Calculated properties

According to r²SCAN with independent particles and HSE06's gap, where absorption reaches 1 per μm, Ti₄Nb₂O₁₃ (C2/c) (remark: 0.38 eV above the gap) has a threshold energy hν for an absorption coefficient of 1 per micron of 4.02 eV.
At the r²SCAN level, CdGaAsS (R3m) shows an average volume per atom of 23.9 Å^3/atom.
According to DD-r²SCANH with spin-orbit coupling, Ruddlesden-Popper Ba₂ZrS₄ has a DD-r2SCANH minimum direct gap minus fundamental gap of 0.13 eV.
At the r²SCAN level, Zr₅ZnSb₃ (P6₃/mcm) shows an average volume per atom of 21.0 Å^3/atom.
At the r²SCAN level, MoBe₄C₃ (R3̄m) shows a calculated direct band gap of 0.16 eV.
In the lab, Cs2PoBr6 (Fm-3m) shows a volume of 36.87 Å³/atom (diffraction). According to r²SCAN+rVV10, Cs2PoBr6 (P-3m1) has an average volume per atom of 36.5 Å^3/atom.
According to r²SCAN, LiCuHfSe3 (Cmc21) has a density ρ of 6.28 g cm⁻³, a ΔE vs. competing phases of 24 meV atom⁻¹ and a cohesive energy (E_coh) of 4.41 eV atom⁻¹.
At the the static χ⁽²⁾, static, by perturbation theory level, Sr3ZnTa2O9 (P-3m1) shows a static-limit second-order nonlinear coefficient d for identical polarisations at the optimum orientation of 0.00 pm/V and a static powder SHG coefficient of 0.00 pm/V.
According to HSE06, mercury(II) tungstate (HgWO₄) (C2/c) has a calculated E_gap of 3.72 eV.
According to PBEsol, YSeS (P4/nmm) has a ΔHf of -1.75 eV atom⁻¹.
According to r²SCAN+rVV10, barium metasilicate (BaSiO₃) (Cmc2₁) has a magnetic moment of 0.00 μB per atom.
At the r²SCAN level, CaCd₃Ge₄P₈ (P4̄) shows a fully quasi-harmonic mean linear thermal expansivity at T = 300 K computed with r2SCAN of 4.1 ×10⁻⁶ K⁻¹, a percentage of the positive CTE contribution offset by negative-Grüneisen modes at 300 K (r2SCAN) of 34 % and a coefficient of linear thermal expansion α along the lowest-expansion axis (300 K, r²SCAN) of -8.3 ×10⁻⁶ K⁻¹.
According to r²SCAN, trirutile-type lithium hexafluorotitanate (remark: without LO-TO splitting) has a highest phonon wavenumber at q = 0 (without LO–TO splitting) of 710 cm^-1.
At the HSE06 level, YHfO₂N (R3m) shows a calculated direct band gap of 3.80 eV.
According to r²SCAN+rVV10, zirconium tetrabromide (ZrBr₄) (P2/c) has a wavenumber of the softest optical phonon of 33 cm^-1 and a frequency of the highest optical mode at the Γ point (LO–TO splitting included) of 315 cm^-1.
At the PBEsol level, Na₅TiNb₃O₁₂ (P3) shows a magnetic moment of 0.00 μB per atom.
According to r²SCAN+rVV10, ThAu₂Si₂ (I4/mmm) has a ΔHf of -0.58 eV atom⁻¹.
According to PBEsol, on the structure from r²SCAN+rVV10, rubidium tribromide (RbBr₃) (R3̄m) has an electronic dielectric constant calculated with PBEsol of 3.98.
According to a learned potential, on a structure that the potential relaxed and DFT didn't, RbPtTl (P4/nmm) has a V_MLIP (MLIP-relaxed geometry, not DFT-relaxed) of 33.63 Å^3/atom, a MLFF formation energy E_form of the MLFF-optimised structure without DFT re-optimisation of -0.056 eV atom⁻¹ and a machine-learned force field energy above the hull of competing phases (MLFF-optimised geometry, not optimised by DFT) of 72 meV atom⁻¹.
At the r²SCAN level, CaCuGa₃ (I4mm) shows an average volume per atom of 18.3 Å^3/atom.
According to r²SCAN, Ga₂SnBr₄ (C2/m) has a clamped-ion permittivity ε∞ computed with the r2SCAN functional of 6.73.
According to r²SCAN+D4, bismuth tribromide (BiBr₃) (Cmcm) has a minimum energy spacing between the highest and second-highest valence bands near the band edge of 0.04 eV, a smallest principal effective mass of holes of 0.77 mₑ, a hole effective mass in the heaviest direction of 4.37 mₑ, an energy separation between the highest and second-highest valence bands at the VBM k-point of 0.15 eV and an average in-plane electron effective mass of 0.34 mₑ.
At the r²SCAN+rVV10 level, BaY₂Se₄ (Pnma) shows a wavenumber of the softest optical phonon of 40 cm^-1 and a frequency of the highest optical mode at the Γ point (LO–TO splitting included) of 247 cm^-1.
According to PBEsol, fully quasi-harmonic, HfZr (Pnma) has a mean linear thermal expansion coefficient at 300 K (full QHA, PBEsol) of 6.7 ×10⁻⁶ K⁻¹.
According to phonons alone in r²SCAN, at 300 K, MgAuBi (F4̄3m) has an electron mean free path λ at 300 K (r2SCAN) of 17.1 nm.
At the r²SCAN level, LiTlO₂ (Pnma) shows an average volume per atom of 12.3 Å^3/atom.
According to HSE06, NaLiPdSe2 (Cmc21) has a calculated E_gap of 1.21 eV.
According to r²SCAN, FeNiBe₃ (Cmcm) has a magnetic moment of 0.00 μB per atom.
At the r²SCAN level, K₄PdH₄Te (P4/mmm) shows a density ρ of 2.45 g cm⁻³, a ΔE vs. competing phases of 5 meV atom⁻¹ and a cohesive energy (E_coh) of 2.52 eV atom⁻¹.
At the PBEsol level, AgCu₂S₂ (P4̄2₁m) shows an average volume per atom of 16.2 Å^3/atom.
According to r²SCAN+rVV10, K2GaAs2 (Pnma) has a magnetic moment of 0.00 μB per atom.
At the r²SCAN+rVV10 level, Na₂ZnSiSe₄ (I4̄) shows a density ρ of 3.78 g cm⁻³, a ΔE vs. competing phases of 24 meV atom⁻¹ and a cohesive energy (E_coh) of 3.38 eV atom⁻¹.